First-principles data

At the DFT (PBEsol) level, Hf2PtSi2 (space group C2/m) shows a ΔH_f of -1.01 eV per atom. According to DFT (PBEsol), Ta6VFe (space group Pmmm) has an average DOS within approximately ±0.4 eV of the Fermi level of 1.007 states/eV per atom, a near-E_F spin polarization of 0.07 %, a maximum local spin moment of 0.333 μ_B and an energy relative to the I4/mmm ordering of -8.946 meV/atom. According to DFT (PBEsol), Pb3MgSe4 (space group I4/mmm) (remark: doubtful: the gap is so narrow that the bands may be inverted) has a CBM effective mass of 0.12 m0. At the DFT (PBEsol) level, TiZn2Al5 (space group C2/m) (ε_biax = +1% in the (010) plane) shows an average DOS within approximately ±0.2 eV of the Fermi level of 0.345 states/eV per atom, a ΔE vs. the undeformed cell of 1.832 meV/atom and an average of the two in-plane principal stresses (tension taken as positive) of 1.799 GPa. According to DFT (r2SCAN), CsIF6 (space group R-3m) has a ΔH_f of -2.07 eV per atom. At the MACE-MPA-0 (machine-learned potential) level, Mo2CrMn (space group Fm-3m) shows a ΔH_f of 0.07 eV per atom. At the DFT (r2SCAN) level, RbK4CuAs2 (space group R-3m) shows a G_H of 7.30 GPa, an isotropic Young's modulus in the Voigt–Reuss–Hill (VRH) scheme of 19.56 GPa, an elastic constant C11 of 39.34 GPa, an elastic constant C12 of 15.42 GPa and an elastic constant C13 of 6.44 GPa. At the DFT (PBEsol) level, Fe3Ge (space group Pm-3m) (ε_[001] = +1%, uniaxial) shows an average DOS within approximately ±0.2 eV of the Fermi level of 0.772 states/eV per atom, an avg. Fermi velocity v_F of 2.379 10⁵ m/s, a near-E_F spin polarization of -65.57 %, a maximum local spin moment of 2.128 μ_B, a magneto-crystalline anisotropy energy per atom (positive values indicate an easy axis) of 0.022 meV/atom and a MAE per unit volume (positive for easy-axis anisotropy) of 0.299 MJ/m³. Experiment gives unstrained Fe3Ge (Pm-3m) an ordered moment of 2.2 μB (for Fe, by magnetisation measurements). According to r2SCAN+D3(BJ), CClN (space group Pmmn) (cell parameters taken from CBrN) (remark: doubtful) has a directionally averaged hole effective mass (harmonic mean) of 4.386 m0. At the DFT (PBEsol) level, Ba2GaFe3O8 (space group P3) (remark: not the ground state) shows a ΔH_f of -1.80 eV per atom. At the hybrid DFT (HSE06) level, Co5GaAl4 (space group P4/mmm) shows a calculated band gap of 0.00 eV. At the DFT (PBEsol) level, Ti5Ru4Al (space group P4/mmm) shows a ΔH_f of -0.66 eV per atom. According to DFT (PBEsol), Pb2Cd3SnTe6 (space group P3m1) has a ΔH_f of -0.30 eV per atom. At the PET-OMAD-S+D3(BJ) (machine-learned potential) level, MgCd2ZnSe4 (space group P1) shows a G_H of 15.75 GPa, an isotropic Young's modulus in the Voigt–Reuss–Hill (VRH) scheme of 43.20 GPa, a VRH Poisson's ratio of 0.372, a polycrystalline longitudinal sound velocity of 3.858 km/s, a shear sound speed (polycrystalline) of 1.743 km/s and a θ_D from elastic constants of 199.5 K. At the DFT (PBEsol) level, Ba2UNiO6 (space group Fm-3m) shows a ρ of 7.892 g/cm³, an average nearest-neighbour interatomic distance of 2.225 Å, a cell parameter a of 8.251 Å and a mean distance d_avg of the 6 nearest atoms from the Ni site of 2.049 Å. In the lab, it shows a = 8.336 Å (experimental value quoted from Galasso). According to DFT (PBEsol), ZrNbGaC (space group P3m1) has a mean atomic volume of 15.2 Å³/atom. According to hybrid DFT (HSE06), Mg3Ni2In2 (space group R-3m) has an elastic constant C33 of 113.7 GPa, an elastic constant C44 of 31.61 GPa, a VRH Poisson's ratio of 0.321, a polycrystalline longitudinal sound velocity of 4.479 km/s, a shear sound speed (polycrystalline) of 2.298 km/s and a θ_D from elastic constants of 294.7 K. According to DFT (PBEsol), HfGeO4 (space group Pmmn) has a CBM effective mass of 0.27 m0. At the DFT (r2SCAN) level, YBa2Ag3O6 (space group P4/mmm) (at 16 GPa) shows an average DOS within approximately ±0.4 eV of the Fermi level of 0.095 states/eV per atom. According to vdW-DF2, RhAg7 (space group Fm-3m) (remark: doubtful: it includes the strain energy of another functional's geometry) has a ΔH_f of 0.24 eV per atom. According to DFT (r2SCAN), TlSbF6 (space group R-3m) (R-3m starting geometry) has an incompressibility of 24 GPa. At the SevenNet-l3i5 (machine-learned potential) level, ThSF2 (space group Pmmn) shows a ΔH_f of -3.33 eV per atom. At the PBEsol+SOC level, ThPb (space group P4/mmm) shows a mean atomic volume of 28.8 Å³/atom. In the lab, ThPb (I41/amd) shows a volume of 29.15 Å³/atom (diffraction). At the hybrid DFT (HSE06) level, SrPb4Se4S (space group Immm) shows a ΔH_f of -0.93 eV per atom. At the DFT (PBEsol) level, HfPdAgAl (space group F-43m) shows a mean atomic volume of 16.6 Å³/atom. At the GFN1-xTB (tight binding) level, MoPd7 (space group I4/mmm) (-2.25% (100) biaxial strain, out-of-plane dimension fixed) shows a ΔE vs. the undeformed cell of 16.15 meV/atom and an average of the two in-plane principal stresses (tension taken as positive) of -7.885 GPa. At the DFT (PBEsol) level, Pd5Zn3 (space group Cmmm) (+3% biaxial strain in the (010) plane) shows a mean atomic volume of 14.3 Å³/atom. According to DFT (r2SCAN), SrZn2Te3 (space group P-3m1) has a mean atomic volume of 27.9 Å³/atom. According to DFT (PBEsol), Co6NiGe2Si2 (space group P3m1) has a calculated band gap of 0.00 eV. At the DFT (r2SCAN) level, Al7As3Bi4 (space group R3m) (remark: doubtful: the gap is so narrow that the bands may be crossed or inverted) shows a calculated band gap of 0.03 eV. At the DFT (PBEsol) level, NaLi2MoF6 (space group R-3) (remark: doubtful) shows a directionally averaged hole effective mass (harmonic mean) of 8.892 m0. At the hybrid DFT (HSE06) level, Ag3CuBr8 (space group R-3m) (at a pressure of 4 GPa) shows a calculated band gap of 0.00 eV.